{"formula": "ordered PbS0.6Se0.4(100) slab", "sg": "Imm2, orthorhombic", "case": "4.3 Å film", "xc": "PBE", "γ_surf [J/m2]": 0.2}
{"formula": "MoSeTe", "sg": "P63mc, hexagonal", "xc": "PBE+D3(BJ)", "calculated largest Eg near the Fermi energy [eV]": 0.554, "calculated HOMO-LUMO gap [eV]": 0.554}
{"formula": "Mg3Au(0001) slab", "sg": "P63/mmc, hexagonal", "case": "17.0 Å film", "xc": "EAM (force field)", "γ_surf [J/m2]": 0.3}
{"formula": "BN", "sg": "F-43m", "xc": "r2SCAN", "longitudinal sound velocity vl (polycrystalline) [km s⁻¹]": 16.30, "speed of sound (shear waves, polycrystal) [km s⁻¹]": 10.73, "elastic-constant Debye temperature TD [K]": 1936, "observed": "longitudinal speed of sound 16000 m/s (zinc blende, orientational average, inelastic X-ray scattering), transverse speed of sound 11200 m/s, or 11.2 km/s (zinc blende, orientational average, inelastic X-ray scattering), Debye temperature 1860 K (calorimetric, T→0 limit from published cryogenic heat capacities)"}
{"formula": "NaCl-type SnAs(110) slab", "case": "8.1 Å film", "xc": "PBE", "calculated band gap [eV]": 0.0}
{"formula": "BaAlSiH(11-20) slab", "sg": "P3m1, trigonal", "case": "10.8 Å film", "xc": "HSE03", "VBM depth below vacuum [eV]": 3.9}
{"formula": "Au5Ag(110) slab", "sg": "C2/m, monoclinic", "case": "8.2 Å film", "xc": "r2SCAN", "remark": "doubtful: it includes the strain energy of another functional's geometry", "γ_surf [J/m2]": 1.1}
{"formula": "Si5CGe4(100) slab", "sg": "Imm2, orthorhombic", "case": "7.5 Å film", "xc": "PET-OMat-S (machine-learned potential)", "γ_surf [J/m2]": 1.0}
{"formula": "TaZrCu(100) slab", "sg": "I4mm, tetragonal", "case": "5.8 Å film", "xc": "PBE", "remark": "doubtful: it includes the strain energy of another functional's geometry", "γ_surf [J/m2]": 2.2}
{"formula": "ordered CaSnSi0.5Ge0.5O5", "sg": "C2, monoclinic", "xc": "rigid-ion Morse (force field)", "speed of sound (shear waves, polycrystal) [km s⁻¹]": 3.124, "elastic-constant Debye temperature TD [K]": 444.9}
{"formula": "cubic diamond (C)", "case": "(110) surface, 5.0 Å film, hydrogen-capped", "xc": "PBEsol", "E_surf with the bulk solid and H2 molecules as reference states [J/m2]": -0.791}
{"formula": "Cu2ZnPbS4", "sg": "I-4", "case": "(100) surface, 5.5 Å film", "xc": "PBE", "γ_surf [J/m2]": 0.4}